Simulation summary

tetragonal LaC2 in #139, 2 GPa; SevenNet-0 (machine-learned potential) (remark: without LO-TO splitting); highest zone-center phonon 1671 cm-1
Sr3TiRuO7 in I4mm; GGA-PBEsol; lattice constant a 3.869 Å; lattice constant c 20.38 Å; density 5.703 g/cm³; mean distance to the nearest neighbour 2.096 Å; shortest distance from O to its first shell of neighbours 1.934 Å; longest distance from O to its first shell of neighbours 2.031 Å
NaAgNb2O6 in #146; GGA-PBEsol (remark: doubtful); electron effective mass 0.93 m_e
ScInN2 in #123; GGA-PBE; bulk modulus 177 GPa
CdZnSn2O6 in #146; SevenNet-l3i5 (machine-learned potential) (remark: without LO-TO splitting); highest zone-center phonon 580 cm-1
BiNiO3 in #161; GGA-PBEsol; formation energy -1.1 eV/atom
Sr2ZrHfO6 in #38; vdW-DF; electron effective mass 0.61 m_e
LiAsNF in #160; PW91; hole mass (harmonic mean over directions) 1.505 m_e
InAl5N6 in P3m1, -2.4% biaxial strain in the (0001) plane, other dimensions held; DFT-LDA; calculated band gap 1.5 eV
NbAs in #109; GGA-PBE (remark: without LO-TO splitting); highest zone-center phonon 260 cm-1 [measured: highest zone-centre phonon 268 cm⁻¹ (at room temperature, by Raman spectroscopy, on a single crystal)]
ZrTiSe4 in #119, under uniaxial strain of +3% in the [100] direction; GFN1-xTB (tight binding); volume 24 Å³/atom [measured: unstrained ZrTiSe4 (P2/m): volume 23.13 Å³/atom (diffraction)]
TiSn3O6 in P4/mmm, on the lattice of TiPb3O6; GGA-PBEsol (remark: doubtful); calculated smallest direct gap 1.332 eV
SnZnO2 in #99; DFT-LDA; volume 16 Å³/atom
IrNiGeSi in Pmn21; GGA-PBE; formation energy -0.4 eV/atom
Lu2TaNbO8 in #71, under uniaxial strain of +1.2% in the [001] direction; GGA-PBEsol (remark: doubtful); electron effective mass 0.95 m_e
wurtzite ZnS in #186, +3% strain along [1-100], no Poisson relaxation; DFT-LDA; hole mass (harmonic mean over directions) 0.466 m_e; energy relative to the unstrained cell 7.085 meV/atom; uniaxial stress, positive in tension 3.998 GPa [measured: unstrained ZnS (P63mc): hole mass 1.4 m_e (along c, top)]
KNaGeF6 in #216, (001) biaxial strain, ε = -1%; GGA-PBEsol; energy relative to the unstrained cell 1.215 meV/atom; mean in-plane stress, positive in tension -0.890 GPa
HfZr2S5Se in #156; GGA-PBE (remark: doubtful: it includes the strain energy of another functional's geometry); formation energy -1.6 eV/atom
Ni6InAs in #123, (100) biaxial strain, ε = -1.2%; GGA-PBE; calculated band gap 0.0 eV
ScVC2 in R-3m; DFT-LDA; density of states within about 0.2 eV of the Fermi level 0.214 states/eV per atom; mean Fermi velocity 4.010 10⁵ m/s
HfTi2NbN4 in #10, 8 GPa; MACE-MPA-0 (machine-learned potential); volume 10 Å³/atom
beta-Si3N4; r2SCAN meta-GGA; calculated smallest direct gap 5.204 eV [measured: Si3N4 (cubic spinel, Fd-3m): band gap 4.8 eV (powder, soft X-ray absorption and emission spectroscopy)]
Pt5InP in #123, (110) biaxial strain, ε = +1%; GGA-PBE; lattice constant a 4.001 Å; lattice constant c 7.148 Å; density 16.27 g/cm³; mean distance to the nearest neighbour 2.561 Å; shortest distance from In to its first shell of neighbours 2.805 Å; longest distance from In to its first shell of neighbours 2.927 Å [measured: unstrained Pt5InP (P4/mmm): a = 3.95, c = 6.981 Å (powder, Rietveld refinement)]
O3-NaVS2 in #166; GGA-PBE (remark: not the ground state); magnetic moment 0.5 μB/atom
TaW6 in #69; GGA-PBEsol (remark: doubtful: it includes the strain energy of another functional's geometry); formation energy 0.0 eV/atom
Ga2S2Se in #44, (100) biaxial strain, ε = -1.2%; GGA-PBE; lattice constant a 3.761 Å; lattice constant b 11.49 Å; lattice constant c 5.431 Å; density 3.998 g/cm³; mean distance to the nearest neighbour 2.357 Å; shortest distance from Ga to its first shell of neighbours 2.357 Å
SbB5P6 in P-62m, at 2 GPa; DFT-LDA; density of states within about 0.4 eV of the Fermi level 0.277 states/eV per atom
Co3Ag in #47, (001) biaxial strain, ε = +3%; GGA-PBEsol; lattice constant a 2.675 Å; lattice constant b 3.565 Å; lattice constant c 5.217 Å; density 9.499 g/cm³; mean distance to the nearest neighbour 2.403 Å; shortest distance from Ag to its first shell of neighbours 2.608 Å
Ge2SiN4 in #11, (001) biaxial strain, ε = +3%; SevenNet-0 (machine-learned potential); volume 12 Å³/atom
CaSe2 in #139, +3% strain along [001], no Poisson relaxation; HSE06@PBE; calculated smallest direct gap 1.129 eV
Cd3S2Se in #164, +1.5% (10-10) biaxial strain, out-of-plane dimension fixed; PBEsol+SOC (remark: doubtful: it includes the strain energy of another functional's geometry); energy relative to the unstrained cell 6.551 meV/atom
NaAgClI in #160, 2 GPa; GGA-PBE; calculated band gap 1.9 eV